Calculated properties

HSE06 predicts that hexagonal Zr6GeBi2 (space group P-62m, no. 189) (P-62m-type order, 42% pairs of dissimilar atoms) has a theoretical band gap of 0.00 eV.
HSE06 gives orthorhombic lithia (Li2O) (space group Pnma, no. 62) (at 12 GPa) a theoretical band gap of 8.77 eV. When Li2O (Fm-3m) at ambient pressure is measured, the band gap is 8.0 eV.
DD-r²SCANH predicts that orthorhombic YTaN2O (space group Ima2, no. 46) has a theoretical band gap of 1.93 eV. In experiments on YTaN2O (alloy, Pnma), the band gap is 2.1 eV (diffuse reflectance).
BLYP gives rhombohedral Ga4BP4Sb (space group R3m, no. 160) a theoretical band gap of 0.00 eV.
HSE06 gives triclinic CsGeTaS5 (space group P-1, no. 2) (at 1 GPa) a theoretical band gap of 1.70 eV. In the lab, CsGeTaS5 (triclinic) at ambient pressure shows a band gap of 1.99 eV.
PBEsol gives Ni4SnSiO8 (space group F-43m) (spins parallel) (remark: doubtful) a theoretical band gap of 0.41 eV.
DD-RSH-CAM gives rock-salt gallium(III) nitride (space group Fm-3m, no. 225) (-1.5% equibiaxial strain in (110)) a theoretical band gap of 2.49 eV. Experiment gives unstrained GaN (adamantine) a band gap of 3.4 eV (300 K).
HSE06 predicts that tetragonal K2CaBr4 (space group I4/mmm, no. 139) has a theoretical band gap of 5.11 eV.
HSE06 gives TlSe-type InGaSe2 (space group I4/mcm) (+1.6% uniaxial strain along [110]) a theoretical band gap of 0.28 eV.
HSE06 predicts that Na2ScInCl6 (space group R3) has a theoretical band gap of 3.65 eV.
rev-vdW-DF2 predicts that monoclinic In3GaTeSe2S (space group Cm, no. 8) (Cm-type order, 50% pairs of dissimilar atoms) has a theoretical band gap of 0.31 eV.
LDA predicts that trigonal Mn6CN2 (space group P-31m, no. 162) (at 10 GPa) (remark: doubtful: it relaxed to a cell whose proportions differ from the given one's by over 8%) has a theoretical band gap of 0.00 eV.